WMoS$_2$Se$_2$ [Pm, No. 6] by MACE-MPA-0+D3(BJ) (machine-learned potential) => bulk modulus 69 GPa
W$_2$Mo$_2$S$_7$Te [P3m1, No. 156], nitrogen replacing sulfur (site 5 of 7), 1 out of 21 by rVV10 (remark: doubtful) => substitution energy 1.58 eV
RbF [Fm-3m], (001) surface, 10.9 Å film by DFT (LDA) => mean distance to the nearest neighbour 2.695 Å, distance between the film's outermost nuclei 8.207 Å, shortest distance between two atoms 2.689 Å
Ge$_3$Si$_3$N$_8$ [C2, No. 5], gallium replacing silicon (site 2 of 2), 1 out of 6 by DFT (PBE) => lattice constant a 9.483 Å, lattice constant b 6.789 Å, lattice constant c 6.641 Å, mean distance from the doped site to its 4 nearest neighbours 1.942 Å, change in volume per atom 2.228 %
CoNiSi4 [P4/mmm] by GFN1-xTB (tight binding) => volume 14.2 Å³/atom
In$_2$S$_3$ (diindium trisulfide) [R-3c, No. 167] by DFT (PBE) => volume 22.9 Å³/atom; vs experimental value: volume = 21.83 Å³/atom (diffraction)
B2 CoFe [Pm-3m], (110) surface, 9.9 Å film by DFT (PBE) => density of states within about 0.2 eV of the Fermi level 0.644 states/eV per atom, spin polarisation near the Fermi level -56.91 %, largest spin moment on one atom 2.826 μB
HfPbGeSiO$_8$ [P-1, No. 2] by SevenNet-0 (machine-learned potential) => energy of formation -2.04 eV/atom